First-principles data

## Li2WTcO6 (space group No. 146)
r2SCAN meta-GGA results
enthalpy of formation: -2.16 eV per atom

## Cs2ZnSn (space group No. 63)
HSE06 with spin-orbit coupling results
offset of the lowest direct bandgap above the fundamental bandgap (HSE06 hybrid functional with spin–orbit interaction): 0.00 eV
HSE06 band gap reduction due to spin-orbit coupling: 0.00 eV

## RbVF3 (space group No. 194)
HSE06 hybrid DFT results
net spin moment: 0.00 μB per atom

## Ba2CoTaSe6 (space group No. 58)
r2SCAN+rVV10 results
enthalpy of formation: -1.36 eV per atom

## 2-MnP4
DFT (PBE) results
calculated energy gap: 0.42 eV
experimental value: MnP4 (monoclinic 8-layer (8L), C2/c): band gap = 0.28 eV (single crystal, thermal gap, twice the resistivity activation energy, resistivity vs temperature)

## RbTlI2 (space group I41/amd)
HSE06 hybrid DFT results
calculated smallest valence-to-conduction band separation at the same k-point: 3.75 eV

## KAgO2 (space group No. 12)
r2SCAN+rVV10 results
density ρ: 4.78 g/cm^3
formation energy with respect to competing phases: 11 meV atom⁻¹
atomisation energy per atom: 3.26 eV per atom

## RbLaF4 (space group Pnma)
HSE06 hybrid DFT results
net spin moment: 0.00 μB per atom

## Hg2MoSe2 (space group No. 164)
HSEsol results
net spin moment: 0.00 μB per atom

## Ca(SH)Br (space group No. 186)
r2SCAN+rVV10 results
calculated energy gap: 4.53 eV

## PbNiF6 (space group No. 148)
r2SCAN meta-GGA results
average volume per atom: 13.3 Å^3/atom
experimental value: volume = 13.71 Å³/atom (diffraction)

## Tm6AuBi2 (space group P-62m)
r2SCAN meta-GGA results
K0: 67 GPa

## CsSn2BrCl4 (space group No. 140)
r2SCAN+rVV10 results
calculated smallest valence-to-conduction band separation at the same k-point: 3.00 eV

## FeVO4 (space group No. 109)
r2SCAN+rVV10 results
max. AM spin splitting: 0.80 eV
average altermagnetic spin splitting: 0.174 eV
altermagnetic (AM) stabilisation energy ΔE = min(E_non-AM) − min(EAM): 36.5 meV per magnetic atom

## BaHg2Sb2 (space group Pnma)
r2SCAN meta-GGA results
enthalpy of formation: -0.53 eV per atom

## Pt9Pb (space group No. 139)
r2SCAN meta-GGA results
shear modulus G: 44 GPa
tensile modulus: 124 GPa

## TiO(OH) (space group R3m)
r2SCAN meta-GGA results
enthalpy of formation: -2.32 eV per atom

## LiCuO2 (space group No. 166)
r2SCAN+rVV10 results
site magnetic moment (max.): 1.01 μ_B
magnetization: 0.00 T
min(E_non-FM) − EFM: -12.9 meV per magnetic atom

## Lu2Ru2Rh15 (space group No. 166)
r2SCAN meta-GGA results
calculated energy gap: 0.00 eV

## RbKTe (space group No. 194)
HSE06 hybrid DFT results
calculated smallest valence-to-conduction band separation at the same k-point: 2.34 eV
calculated SOC-corrected band gap: 2.21 eV

## Ti2O3 (space group No. 15)
r2SCAN+U results
density ρ: 4.46 g/cm^3
experimental value: Ti2O3 (α-Al2O3 type, R-3c): density = 4.58 g/cm³ (296 K, X-ray density)

## Rb2NaGdCl6 (space group No. 225)
r2SCAN+rVV10 results
calculated smallest valence-to-conduction band separation at the same k-point: 4.46 eV

## CrVO4 (space group No. 5)
r2SCAN+U results
calculated smallest valence-to-conduction band separation at the same k-point: 2.42 eV

## CaUF6 (space group No. 11)
r2SCAN meta-GGA results
average volume per atom: 12.9 Å^3/atom